rhombohedral InZn17Mg (R3m) by r2SCAN meta-GGA -> V/N 15.7 Å³/atom
Y5CoBi2 (Pnma) by r2SCAN+rVV10 -> V/N 27.3 Å³/atom
monoclinic Mo3WV3 (P2_1/m) by r2SCAN meta-GGA -> V/N 14.6 Å³/atom
orthorhombic ReCa2KN4 (Pmn2_1) by r2SCAN meta-GGA -> V/N 17.5 Å³/atom
tetragonal Tc3Nb2Zr (P4/mmm) by r2SCAN meta-GGA -> V/N 16.5 Å³/atom
monoclinic BiSc6As3P2 (C2/m) by r2SCAN meta-GGA -> V/N 21.0 Å³/atom
orthorhombic Sr5Ge4 (Pnma) by r2SCAN meta-GGA -> V/N 31.3 Å³/atom
trigonal InFeMn7Nb3 (P3m1) by r2SCAN meta-GGA -> V/N 14.4 Å³/atom
monoclinic Zn2Rh4Sr3 (C2/m) by r2SCAN meta-GGA -> V/N 22.1 Å³/atom
SrBi2IrO6 (P21/c) by r2SCAN meta-GGA -> V/N 14.8 Å³/atom
Pd13As2 (P-1) by r2SCAN meta-GGA -> V/N 15.2 Å³/atom
monoclinic K5RbTe3 (C2/c) by r2SCAN+rVV10 -> V/N 45.7 Å³/atom
tetragonal Al3GaSr (I4mm) by r2SCAN meta-GGA -> V/N 21.5 Å³/atom
orthorhombic RuCr5V6 (Immm) by r2SCAN meta-GGA -> V/N 12.8 Å³/atom
orthorhombic Cs3Br2Cl (Immm) by r2SCAN+rVV10 -> V/N 45.2 Å³/atom
triclinic Y2SiO7C (P-1) by r2SCAN meta-GGA -> V/N 11.4 Å³/atom [experimental value: volume 11.40 Å³/atom (diffraction)]